Computed values

Q: What does GGA-PBEsol give for hexagonal GaInO$_6$Y$_2$ (space group P$\bar{6}$m2) ((10$\bar{1}$0) in-plane biaxial strain of -0.5%)?
A: The unit-cell edge length c is 11.75 Å, the ρ is 5.803 g/cc, the average nearest-neighbor distance ⟨d$_{NN}$⟩ is 2.054 Å, the minimum distance from In to its nearest neighbors is 2.073 Å, the longest In–neighbour distance in the first coordination sphere is 2.117 Å and the ε$_⊥$ (normal to the (10$\bar{1}$0) plane) is 0.522 %.

Q: What does rev-vdW-DF2 give for trigonal SeTe$_7$W$_4$ (space group P3m1) (remark: doubtful)?
A: The unit-cell edge length c is 27.98 Å.

Task: estimate the GGA-PBEsol result for IrCo2Pt (space group I-4m2) (+1% biaxial strain in the (100) plane).
Answer: unit-cell edge length c 7.523 Å, ρ 16.61 g/cc, average nearest-neighbor distance ⟨d$_{NN}$⟩ 2.591 Å, minimum distance from Pt to its nearest neighbors 2.591 Å, longest Pt–neighbour distance in the first coordination sphere 2.635 Å and ε$_⊥$ (normal to the (100) plane) -1.093 %

Q: What does GGA-PBE give for pre-perovskite O$_3$PbTi ((110) in-plane biaxial strain of -2.25%)?
A: The unit-cell edge length c is 3.709 Å, the ρ is 6.756 g/cc, the average nearest-neighbor distance ⟨d$_{NN}$⟩ is 1.922 Å, the minimum distance from Ti to its nearest neighbors is 1.771 Å, the longest Ti–neighbour distance in the first coordination sphere is 1.933 Å and the ε$_⊥$ (normal to the (110) plane) is 1.997 %.
Experiment gives unstrained O3PbTi (I4/m) a = 12.385, c = 3.82 Å (293 K, synchrotron powder diffraction). Experiment gives unstrained O3PbTi (tetragonal, P4mm) a density of 7.95 g/cm³ (single crystal, 293 K).

Q: What does GGA-PBEsol give for tetragonal Ge$_4$Ni$_3$Pt (space group P4/mmm) (at 5 GPa) (remark: doubtful)?
A: The unit-cell edge length c is 12.02 Å.

Task: estimate the r2SCAN meta-GGA result for Ga3AlAs4 (space group I-42m) (+1% biaxial strain in the (100) plane).
Answer: unit-cell edge length c 11.45 Å, ρ 4.829 g/cc, average nearest-neighbor distance ⟨d$_{NN}$⟩ 2.463 Å, minimum distance from As to its nearest neighbors 2.462 Å, longest As–neighbour distance in the first coordination sphere 2.465 Å and ε$_⊥$ (normal to the (100) plane) -0.892 %

Q: What does r2SCAN meta-GGA give for tetragonal Ca$_3$Ge$_8$La (space group P$\bar{4}$m2) ((100) in-plane biaxial strain of +0.5%)?
A: The unit-cell edge length c is 13.92 Å, the ρ is 4.903 g/cc, the average nearest-neighbor distance ⟨d$_{NN}$⟩ is 2.672 Å, the minimum distance from Ca to its nearest neighbors is 3.158 Å and the longest Ca–neighbour distance in the first coordination sphere is 3.429 Å.

Task: estimate the GGA-PBEsol result for CdZnCl4 (space group I-4) (-1% biaxial strain in the (100) plane).
Answer: unit-cell edge length c 10.43 Å, ρ 3.207 g/cc, average nearest-neighbor distance ⟨d$_{NN}$⟩ 2.298 Å, minimum distance from Zn to its nearest neighbors 2.263 Å and longest Zn–neighbour distance in the first coordination sphere 2.264 Å

Q: What does GGA-PBE give for YMnBi2 (space group I4/mmm) (+3% biaxial strain in the (100) plane)?
A: The unit-cell edge length c is 21.82 Å, the ρ is 8.646 g/cc, the average nearest-neighbor distance ⟨d$_{NN}$⟩ is 3.056 Å, the minimum distance from Mn to its nearest neighbors is 2.900 Å, the longest Mn–neighbour distance in the first coordination sphere is 3.650 Å and the ε$_⊥$ (normal to the (100) plane) is -2.554 %.

Task: estimate the GGA-PBEsol result for tetragonal AuInSn$_2$ (space group P4mm) ((001) in-plane biaxial strain of +0.5%).
Answer: unit-cell edge length c 8.083 Å, ρ 9.766 g/cc, average nearest-neighbor distance ⟨d$_{NN}$⟩ 3.044 Å, minimum distance from Au to its nearest neighbors 2.959 Å, longest Au–neighbour distance in the first coordination sphere 3.404 Å and ε$_⊥$ (normal to the (001) plane) -0.695 %

Q: What does GGA-PBE give for tetragonal CoFe$_2$Ni (space group P4/mmm) ((001) in-plane biaxial strain of -0.5%) (remark: doubtful)?
A: The unit-cell edge length c is 5.566 Å and the ε$_⊥$ (normal to the (001) plane) is 0.769 %.

Q: What does GGA-PBEsol give for α-Ti (uniaxial [11$\bar{2}$0] strain of +3%)?
A: The unit-cell edge length c is 4.540 Å, the ρ is 4.740 g/cc, the average nearest-neighbor distance ⟨d$_{NN}$⟩ is 2.817 Å, the minimum distance from Ti to its nearest neighbors is 2.817 Å, the longest Ti–neighbour distance in the first coordination sphere is 2.984 Å and the ⟨ε$_⊥$⟩ is -1.065 %.
As measured, unstrained Ti (cph, P63/mmc) has a = 2.95, c = 4.68 Å. As measured, unstrained Ti (hexagonal, P63/mmc) has a density of 4.54 g/cm³.

Task: estimate the GGA-PBEsol result for tetragonal O$_2$PdSr (space group P4/mmm) ((100) in-plane biaxial strain of +1%).
Answer: unit-cell edge length c 3.424 Å, ρ 6.680 g/cc, average nearest-neighbor distance ⟨d$_{NN}$⟩ 2.175 Å, minimum distance from O to its nearest neighbors 2.009 Å, longest O–neighbour distance in the first coordination sphere 2.042 Å and ε$_⊥$ (normal to the (100) plane) -0.630 %

Task: estimate the GGA-PBE result for Pb2ZrHfO6 (space group P4mm) (remark: doubtful).
Answer: unit-cell edge length c 8.545 Å

Task: estimate the GGA-PBEsol result for rhombohedral N$_5$Sc$_3$Y$_2$ (space group R$\bar{3}$m) ((10$\bar{1}$0) in-plane biaxial strain of -0.75%).
Answer: unit-cell edge length c 39.78 Å, ρ 5.177 g/cc, average nearest-neighbor distance ⟨d$_{NN}$⟩ 2.284 Å, minimum distance from N to its nearest neighbors 2.263 Å, longest N–neighbour distance in the first coordination sphere 2.369 Å and ε$_⊥$ (normal to the (10$\bar{1}$0) plane) 0.394 %

Task: estimate the GGA-PBE result for tetragonal IrLaO$_4$Rb (space group I4mm) ((100) in-plane biaxial strain of +1%).
Answer: unit-cell edge length c 12.95 Å, ρ 7.831 g/cc, average nearest-neighbor distance ⟨d$_{NN}$⟩ 2.155 Å, minimum distance from Rb to its nearest neighbors 2.607 Å, longest Rb–neighbour distance in the first coordination sphere 2.939 Å and ε$_⊥$ (normal to the (100) plane) -1.768 %